{"compound": "zinc-blende GaAs", "space_group": "F-43m", "method": "PET-OMAD-S (machine-learned potential)", "Voigt–Reuss–Hill shear modulus [GPa]": 37.52, "E_VRH [GPa]": 94.08, "elastic stiffness coefficient c11 [GPa]": 97.15, "elastic stiffness coefficient c12 [GPa]": 46.94, "elastic stiffness coefficient c44 [GPa]": 49.13, "ν (Hill average)": 0.254, "experiment": "shear modulus = 46.6 GPa, Young's modulus = 116 GPa, C11 = 118.8 GPa (zinc blende), C12 = 53.2 GPa (zincblende, single crystal, pure), C44 = 59.4 GPa (zinc blende, 300 K), Poisson's ratio = 0.24"}
{"compound": "cubic barium titanate", "space_group": "Pm-3m, #221", "method": "r2SCAN", "Voigt–Reuss–Hill shear modulus [GPa]": 119.1, "E_VRH [GPa]": 292.9, "elastic stiffness coefficient c11 [GPa]": 315.9, "elastic stiffness coefficient c12 [GPa]": 112.6, "elastic stiffness coefficient c44 [GPa]": 132.4, "experiment": "Young's modulus = 120 GPa (cubic, ceramic, above Tc), C11 = 214 GPa (cubic), C12 = 140 GPa (cubic), C44 = 119 GPa (cubic); BaTiO3 (tetragonal, P4mm): shear modulus = 67 GPa (293 K, polycrystal average from single-crystal data)"}
{"compound": "monoclinic Mg3Cd3S5Se", "space_group": "Cm, #8", "method": "PET-OMat-S (machine-learned potential)", "Voigt–Reuss–Hill shear modulus [GPa]": 17.83, "E_VRH [GPa]": 47.99}
{"compound": "YGa2AlN4", "space_group": "Pm", "method": "PET-OMAD-S (machine-learned potential)", "Voigt–Reuss–Hill shear modulus [GPa]": 61.48, "E_VRH [GPa]": 163.0}
{"compound": "gallium phosphide", "method": "rSCAN", "Voigt–Reuss–Hill shear modulus [GPa]": 56.39, "E_VRH [GPa]": 140.4, "elastic stiffness coefficient c11 [GPa]": 144.6, "elastic stiffness coefficient c12 [GPa]": 65.45, "elastic stiffness coefficient c44 [GPa]": 71.48, "experiment": "shear modulus = 56.5 GPa, Young's modulus = 142 GPa, C11 = 141.2 GPa (zincblende, single crystal, 300 K, n-type, 1-8e16 cm-3), C12 = 62.53 GPa (zincblende, single crystal, 300 K, n-type, 1-8e16 cm-3), C44 = 70.47 GPa (zincblende, single crystal, 300 K, n-type, 1-8e16 cm-3)"}
{"compound": "Mg3ZnSSe3", "space_group": "R3m", "method": "PBE", "Voigt–Reuss–Hill shear modulus [GPa]": 18.89, "E_VRH [GPa]": 50.34, "elastic stiffness coefficient c11 [GPa]": 80.68, "elastic stiffness coefficient c12 [GPa]": 38.18, "elastic stiffness coefficient c13 [GPa]": 31.62}
{"compound": "monoclinic WHfO4", "space_group": "Pc, #7", "method": "PET-OMat-S (machine-learned potential)", "Voigt–Reuss–Hill shear modulus [GPa]": 100.0, "E_VRH [GPa]": 260.7, "ν (Hill average)": 0.303, "speed of sound (longitudinal, polycrystalline) [km s⁻¹]": 5.913, "transverse acoustic velocity vT in polycrystalline form [km s⁻¹]": 3.143, "Debye temperature derived from elastic moduli [K]": 461.2}
{"compound": "TlCl", "space_group": "Cmcm", "method": "PBEsol", "Voigt–Reuss–Hill shear modulus [GPa]": 6.87, "E_VRH [GPa]": 18.58, "E − E(CsCl-type) [meV atom⁻¹]": -4.56, "ν (Hill average)": 0.353, "speed of sound (longitudinal, polycrystalline) [km s⁻¹]": 2.099, "experiment": "TlCl (CsCl type, Pm-3m): Poisson's ratio = 0.33 (300 K, Hill average from single-crystal constants, ultrasonic pulse); TlCl (Pm-3m): shear modulus = 9.3 GPa, Young's modulus = 24 GPa, longitudinal speed of sound = 2.26 km/s (298 K)"}
{"compound": "tetragonal ZrSnBa2O6", "space_group": "P4/mmm, #123", "method": "rigid-ion Morse (force field)", "Voigt–Reuss–Hill shear modulus [GPa]": 99.09, "E_VRH [GPa]": 248.2, "elastic stiffness coefficient c11 [GPa]": 324.9, "elastic stiffness coefficient c12 [GPa]": 88.78, "elastic stiffness coefficient c13 [GPa]": 90.35, "elastic stiffness coefficient c33 [GPa]": 315.0}
{"compound": "orthorhombic Ir3TiO8", "space_group": "Cmmm, #65", "method": "SevenNet-0 (machine-learned potential)", "Voigt–Reuss–Hill shear modulus [GPa]": 66.85, "E_VRH [GPa]": 183.9}
{"compound": "marcasite-type ruthenium diarsenide", "space_group": "Pnnm, #58", "method": "PET-MAD-S 1.6 (machine-learned potential)", "Voigt–Reuss–Hill shear modulus [GPa]": 116.1, "E_VRH [GPa]": 275.0}
{"compound": "cubic zirconia", "space_group": "Fm-3m, #225", "method": "optB88-vdW", "Voigt–Reuss–Hill shear modulus [GPa]": 111.1, "E_VRH [GPa]": 289.5, "elastic stiffness coefficient c11 [GPa]": 533.0, "elastic stiffness coefficient c12 [GPa]": 100.5, "elastic stiffness coefficient c44 [GPa]": 68.69, "experiment": "Young's modulus = 210 GPa (cubic), C11 = 410 GPa (cubic, single crystal, Y2O3-stabilised, 4-20 wt% Y2O3), C12 = 110 GPa (cubic, single crystal, Y2O3-stabilised, 4-20 wt% Y2O3), C44 = 60 GPa (cubic, single crystal, Y2O3-stabilised, 4-20 wt% Y2O3); ZrO2 (monoclinic, P21/c): shear modulus = 97 GPa (polycrystal, extrapolated to zero porosity)"}
{"compound": "rhombohedral ordered MgS0.5Se0.5", "space_group": "R3m, #160", "method": "SevenNet-0 (machine-learned potential)", "Voigt–Reuss–Hill shear modulus [GPa]": 17.96, "E_VRH [GPa]": 48.06, "elastic stiffness coefficient c11 [GPa]": 77.84, "elastic stiffness coefficient c12 [GPa]": 36.19, "elastic stiffness coefficient c13 [GPa]": 31.75, "elastic stiffness coefficient c33 [GPa]": 89.59}
{"compound": "MgScS2I", "space_group": "I-4m2", "method": "PET-MAD-S 1.6 (machine-learned potential)", "Voigt–Reuss–Hill shear modulus [GPa]": 17.38, "E_VRH [GPa]": 46.94, "elastic stiffness coefficient c11 [GPa]": 65.47, "elastic stiffness coefficient c12 [GPa]": 37.77, "elastic stiffness coefficient c13 [GPa]": 44.94, "elastic stiffness coefficient c33 [GPa]": 96.44}
{"compound": "SnAl2HfO6", "space_group": "R3", "method": "MACE-MPA-0 (machine-learned potential)", "Voigt–Reuss–Hill shear modulus [GPa]": 65.07, "E_VRH [GPa]": 171.8, "elastic stiffness coefficient c11 [GPa]": 310.6, "elastic stiffness coefficient c12 [GPa]": 144.0, "elastic stiffness coefficient c13 [GPa]": 77.79, "elastic stiffness coefficient c33 [GPa]": 240.3}
{"compound": "rhombohedral SrPbF4", "space_group": "R-3m, #166", "method": "PET-MAD-S 1.6 (machine-learned potential)", "Voigt–Reuss–Hill shear modulus [GPa]": 29.92, "E_VRH [GPa]": 79.13, "elastic stiffness coefficient c11 [GPa]": 115.1, "elastic stiffness coefficient c12 [GPa]": 54.07, "elastic stiffness coefficient c13 [GPa]": 54.75, "elastic stiffness coefficient c33 [GPa]": 111.5}
{"compound": "Ag2TiMoO6", "space_group": "P4/mmm", "method": "PBE", "Voigt–Reuss–Hill shear modulus [GPa]": 76.04, "E_VRH [GPa]": 199.6, "elastic stiffness coefficient c11 [GPa]": 352.4, "elastic stiffness coefficient c12 [GPa]": 101.6, "elastic stiffness coefficient c13 [GPa]": 101.2, "elastic stiffness coefficient c33 [GPa]": 291.3}
{"compound": "cubic potassium hydride", "space_group": "Fm-3m, #225", "method": "PBE", "Voigt–Reuss–Hill shear modulus [GPa]": 10.74, "E_VRH [GPa]": 25.75, "elastic stiffness coefficient c11 [GPa]": 29.77, "elastic stiffness coefficient c12 [GPa]": 6.49, "elastic stiffness coefficient c44 [GPa]": 10.18}
{"compound": "zinc-blende SiGe", "space_group": "F-43m", "method": "PET-OMat-S (machine-learned potential)", "Voigt–Reuss–Hill shear modulus [GPa]": 53.15, "E_VRH [GPa]": 128.1, "elastic stiffness coefficient c11 [GPa]": 124.9, "elastic stiffness coefficient c12 [GPa]": 46.12, "elastic stiffness coefficient c44 [GPa]": 64.95}
{"compound": "WO3", "space_group": "Pm-3m", "method": "PET-OMAD-S (machine-learned potential)", "Voigt–Reuss–Hill shear modulus [GPa]": 125.0, "E_VRH [GPa]": 318.3, "elastic stiffness coefficient c11 [GPa]": 614.2, "elastic stiffness coefficient c12 [GPa]": 43.81, "elastic stiffness coefficient c44 [GPa]": 66.56, "ν (Hill average)": 0.273}
{"compound": "AuMn2FeO4", "space_group": "Pmmm", "method": "MACE-MPA-0 (machine-learned potential)", "Voigt–Reuss–Hill shear modulus [GPa]": 35.81, "E_VRH [GPa]": 99.06}
{"compound": "Mg2AsBr", "space_group": "R3m", "method": "vdW-DF", "Voigt–Reuss–Hill shear modulus [GPa]": 10.52, "E_VRH [GPa]": 27.97, "elastic stiffness coefficient c11 [GPa]": 57.95, "elastic stiffness coefficient c12 [GPa]": 30.67, "elastic stiffness coefficient c13 [GPa]": 13.66}
{"compound": "trigonal HgCdSSe", "space_group": "P3m1, #156", "method": "PBE", "remark": "doubtful", "Voigt–Reuss–Hill shear modulus [GPa]": 14.10, "E_VRH [GPa]": 38.45, "elastic stiffness coefficient c11 [GPa]": 66.72, "elastic stiffness coefficient c12 [GPa]": 40.93, "elastic stiffness coefficient c13 [GPa]": 31.98, "elastic stiffness coefficient c33 [GPa]": 77.55}
{"compound": "tetragonal ordered CdSe0.5Te0.5", "space_group": "P-4m2, #115", "method": "PET-OMAD-S (machine-learned potential)", "Voigt–Reuss–Hill shear modulus [GPa]": 13.63, "E_VRH [GPa]": 37.14, "elastic stiffness coefficient c11 [GPa]": 69.22, "elastic stiffness coefficient c12 [GPa]": 27.18, "elastic stiffness coefficient c13 [GPa]": 39.07, "elastic stiffness coefficient c33 [GPa]": 55.86}
{"compound": "HfZrNb2O8", "space_group": "Pmm2", "method": "PET-OMat-S (machine-learned potential)", "Voigt–Reuss–Hill shear modulus [GPa]": 68.79, "E_VRH [GPa]": 180.8}
{"compound": "monoclinic Pd3CoSi4", "space_group": "Pm, #6", "method": "PET-OMat-S (machine-learned potential)", "Voigt–Reuss–Hill shear modulus [GPa]": 60.96, "E_VRH [GPa]": 161.5, "ν (Hill average)": 0.325, "speed of sound (longitudinal, polycrystalline) [km s⁻¹]": 5.717, "transverse acoustic velocity vT in polycrystalline form [km s⁻¹]": 2.913, "Debye temperature derived from elastic moduli [K]": 401.6}
{"compound": "trigonal Mn4CaBa3O12", "space_group": "P-3m1, #164", "method": "PET-OMat-S (machine-learned potential)", "remark": "not the ground state", "Voigt–Reuss–Hill shear modulus [GPa]": 64.31, "E_VRH [GPa]": 161.6, "elastic stiffness coefficient c11 [GPa]": 205.2, "elastic stiffness coefficient c12 [GPa]": 70.55, "elastic stiffness coefficient c13 [GPa]": 46.73, "elastic stiffness coefficient c33 [GPa]": 258.1}
{"compound": "Co7Pd3", "space_group": "P3m1", "method": "MEAM (force field)", "Voigt–Reuss–Hill shear modulus [GPa]": 94.57, "E_VRH [GPa]": 249.9, "elastic stiffness coefficient c11 [GPa]": 332.3, "elastic stiffness coefficient c12 [GPa]": 167.7, "elastic stiffness coefficient c13 [GPa]": 173.2, "elastic stiffness coefficient c33 [GPa]": 420.9}
{"compound": "Ga2AlAs2Bi", "space_group": "I-4m2", "method": "PBE+D3", "remark": "doubtful", "Voigt–Reuss–Hill shear modulus [GPa]": 31.31, "E_VRH [GPa]": 79.02, "elastic stiffness coefficient c11 [GPa]": 102.4, "elastic stiffness coefficient c12 [GPa]": 26.45, "elastic stiffness coefficient c13 [GPa]": 40.26, "elastic stiffness coefficient c33 [GPa]": 79.83}
{"compound": "tetragonal TaTeF2", "space_group": "P4/mmm, #123", "method": "SevenNet-l3i5 (machine-learned potential)", "Voigt–Reuss–Hill shear modulus [GPa]": 37.13, "E_VRH [GPa]": 97.52, "elastic stiffness coefficient c11 [GPa]": 243.0, "elastic stiffness coefficient c12 [GPa]": 11.38, "elastic stiffness coefficient c13 [GPa]": 9.90, "elastic stiffness coefficient c33 [GPa]": 235.6}
{"compound": "altaite (lead telluride)", "method": "PBEsol", "Voigt–Reuss–Hill shear modulus [GPa]": 27.40, "E_VRH [GPa]": 68.34, "elastic stiffness coefficient c11 [GPa]": 126.5, "elastic stiffness coefficient c12 [GPa]": 4.38, "elastic stiffness coefficient c44 [GPa]": 14.94, "experiment": "shear modulus = 21.1 GPa (300 K, ultrasonic pulse-echo), Young's modulus = 58 GPa, C11 = 107 GPa (rocksalt), C12 = 7.7 GPa (altaite, 298 K), C44 = 13.4 GPa (NaCl structure, single crystal, 298 K, ultrasonic)"}
{"compound": "cubic RuTi", "space_group": "Pm-3m, #221", "system": "on the lattice of HfRu", "method": "MACE-MPA-0 (machine-learned potential)", "Voigt–Reuss–Hill shear modulus [GPa]": 63.71, "E_VRH [GPa]": 157.0, "elastic stiffness coefficient c11 [GPa]": 239.8, "elastic stiffness coefficient c12 [GPa]": 26.70, "elastic stiffness coefficient c44 [GPa]": 44.54, "ν (Hill average)": 0.232}